* FeAl (Pm-3m): r2SCAN density of states within about 0.4 eV of the Fermi energy 1.030 states/eV per atom, DOS spin polarization near E_F -79.50 %, max. atomic spin moment m_s 0.855 Bohr magnetons; vs experimental value: ordered moment 0 μB (for Fe)
* Au2SnBi2 (P21/m): SG4 density of states within about 0.4 eV of the Fermi energy 0.421 states/eV per atom
* tetragonal Mg₄SrEr (I4̄m2, No. 119): r2SCAN+SOC density of states within about 0.4 eV of the Fermi energy 1.251 states/eV per atom, max. atomic spin moment m_s 2.573 Bohr magnetons, highest atom-resolved orbital moment m_L in absolute value 1.113 Bohr magnetons
* orthorhombic Zr₂Ag (Immm, No. 71): r2SCAN density of states within about 0.4 eV of the Fermi energy 0.683 states/eV per atom, highest Gamma-point phonon wavenumber of the calculated cell 210.3 1/cm
* monoclinic Ba₃La₃AlGa₂Si₃ (C2, No. 5), lattice fixed to that of Ca₃La₃AlGa₂Si₃: rVV10 density of states within about 0.4 eV of the Fermi energy 0.700 states/eV per atom
* W3Mo6Mn2Cr (Imm2): PBEsol density of states within about 0.4 eV of the Fermi energy 0.910 states/eV per atom, highest Gamma-point phonon wavenumber of the calculated cell 276.7 1/cm, enthalpy of mixing ΔH_mix from the F4̄3m end members WMo₂Cr and WMo₂Mn -2.518 meV per atom
* monoclinic CoInO₄ (P2₁/c, No. 14), lattice fixed to that of IrInO₄: rMS-RPBEl density of states within about 0.4 eV of the Fermi energy 0.406 states/eV per atom, DOS spin polarization near E_F -93.05 %, max. atomic spin moment m_s 0.828 Bohr magnetons
* orthorhombic Nb₂Ru (Fmmm, No. 69): HSE06 density of states within about 0.4 eV of the Fermi energy 0.613 states/eV per atom
* tetragonal ScMnAu₄ (P4/mmm, No. 123): HSEsol density of states within about 0.4 eV of the Fermi energy 0.279 states/eV per atom, DOS spin polarization near E_F 3.54 %, max. atomic spin moment m_s 4.407 Bohr magnetons
* orthorhombic BaSrRu₄Ge₂AsP (Amm2, No. 38): PBEsol density of states within about 0.4 eV of the Fermi energy 0.465 states/eV per atom, Hill shear modulus 57.82 GPa, VRH Young's modulus 140.8 GPa, highest Gamma-point phonon wavenumber of the calculated cell 388.2 1/cm, enthalpy of mixing ΔH_mix from the Amm2 end members Sr₂Ru₄Ge₂AsP and Ba₂Ru₄Ge₂AsP 11.00 meV per atom, Hill-averaged Poisson ratio 0.218
* monoclinic Ga₄Sb₃As (Cm, No. 8): optPBE-vdW density of states within about 0.4 eV of the Fermi energy 0.062 states/eV per atom, enthalpy of mixing ΔH_mix from the P63mc end members GaAs and GaSb 21.53 meV per atom
* orthorhombic SrAuSb (Amm2, No. 38): r2SCAN density of states within about 0.4 eV of the Fermi energy 0.213 states/eV per atom
* orthorhombic Sc₂Ag₂AlGa (Amm2, No. 38): optPBE-vdW density of states within about 0.4 eV of the Fermi energy 0.691 states/eV per atom
* monoclinic Rb₂KPdCl₄F₂ (C2/m, No. 12): HSE06 density of states within about 0.4 eV of the Fermi energy 0.273 states/eV per atom
* trigonal Sn₇Ge₄Si (P3m1, No. 156), under biaxial strain of +2.4% in the (0001) plane, other dimensions fixed: WC density of states within about 0.4 eV of the Fermi energy 0.130 states/eV per atom
* triclinic HfTaRh₂ (P1̄, No. 2): HSE06 density of states within about 0.4 eV of the Fermi energy 0.473 states/eV per atom, Hill shear modulus 50.01 GPa, VRH Young's modulus 139.4 GPa, highest Gamma-point phonon wavenumber of the calculated cell 216.4 1/cm, Hill-averaged Poisson ratio 0.394, polycrystalline longitudinal sound velocity 4.511 km s⁻¹